{"compound": "trigonal TaNbC", "space_group": "P3m1", "method": "PBEsol", "a-axis lattice constant [angstrom]": 3.103, "c-axis length [angstrom]": 4.937, "density ρ [g/cm³]": 11.54, "mean nearest-neighbour distance [angstrom]": 2.178}
{"compound": "AlBP2", "space_group": "P-4m2", "system": "-0.75% biaxial strain in the (110) plane", "method": "PBEsol", "a-axis lattice constant [angstrom]": 3.467, "c-axis length [angstrom]": 5.175, "density ρ [g/cm³]": 2.663, "mean nearest-neighbour distance [angstrom]": 2.104, "minimum distance from Al to its nearest neighbors [angstrom]": 2.304, "longest Al–X distance (X = first-shell neighbor) [angstrom]": 2.304}
{"compound": "tetragonal ordered Ga0.5Al0.5P", "space_group": "I-42d", "method": "PBEsol", "a-axis lattice constant [angstrom]": 5.455, "c-axis length [angstrom]": 10.91, "density ρ [g/cm³]": 3.245, "mean nearest-neighbour distance [angstrom]": 2.361}
{"compound": "hydrophilite (calcium chloride)", "expt.": "a = 6.261, b = 6.429, c = 4.167 Å (298 K, X-ray powder diffraction, on the paper's own axes), density = 2.1 g/cm³ (298 K)", "method": "PBEsol", "a-axis lattice constant [angstrom]": 6.194, "b [angstrom]": 6.411, "c-axis length [angstrom]": 4.125, "density ρ [g/cm³]": 2.250, "mean nearest-neighbour distance [angstrom]": 2.716}